Benchmark for CaCoP2O7 (P-1)

### Volume
| source | value | notes |
|---|---|---|
| PBE+U | 12.28 Å³/atom | calculated |
| r2SCAN+U | 11.32 Å³/atom | calculated |
| expt. | 11.65 Å³/atom | diffraction |